DFT results

[GGA-PBE] tetragonal lithium yttrium silicide (LiY₂Si₂) (P4/mbm): density of states within about 0.2 eV of the Fermi energy = 0.618 states/eV per atom, VRH shear modulus G = 47.66 GPa, VRH Young's modulus = 116.1 GPa, C11 = 101.8 GPa, C12 = 39.77 GPa, C13 = 54.83 GPa
[GGA-PBE] Eu2SeTe (R-3m), +0.8% biaxial strain in the (0001) plane: mean atomic volume = 31.6 Å³/atom
[r²SCAN] MnGeSb2TeSe4 (Cm): mean atomic volume = 27.0 Å³/atom
[MACE-MPA-0 (machine-learned potential)] ScGe2NbO8 (I-4), +2% uniaxial strain along [001]: total energy per atom referenced to zero strain = 2.242 meV/atom, σ_uniaxial (tensile > 0) = 3.380 GPa
[GGA-PBEsol] rhombohedral scandium indium gallium nitride (Sc₂In₂GaN₅) (R3m), +3% uniaxial strain parallel to [0001]: hole effective mass (harmonic mean over directions) = 0.452 m_0, total energy per atom referenced to zero strain = 11.21 meV/atom, σ_uniaxial (tensile > 0) = 10.60 GPa
[PET-OMat-S (machine-learned potential)] tetragonal cobalt distannide (CoSn₂) (I4/mcm): mean atomic volume = 18.6 Å³/atom; vs measured: volume 18.42 Å³/atom (diffraction)
[SevenNet-l3i5 (machine-learned potential)] w-indium(III) nitride: mean atomic volume = 16.1 Å³/atom; vs measured: volume 15.39 Å³/atom (diffraction)
[PBEsol+D3(BJ)] monoclinic lithium gold chloride (Li₂Au₃Cl₆) (C2/m), at 1.5 gigapascals (remark: doubtful): density of states within about 0.4 eV of the Fermi energy = 0.380 states/eV per atom
[PBE0@PBE] Ge2SSe, sheet, -1.2% biaxial strain in its plane: calculated band-gap energy = 1.72 eV
[LDA] cubic cadmium indium sulfide (CdIn₂S₄) (Fd3̄m): heat of formation = -0.73 eV atom⁻¹
[GW (G0W0@PBE)] tausonite (strontium titanium oxide): calculated band-gap energy = 3.20 eV; vs measured: band gap 3.2 eV (bulk)
[GW (G0W0@PBE)] BiTeCl (P63mc), +1.5% uniaxial strain along [0001]: calculated band-gap energy = 1.92 eV; vs measured: unstrained BiTeCl (polar hexagonal layered, P63mc): band gap 0.7 eV (optical spectroscopy)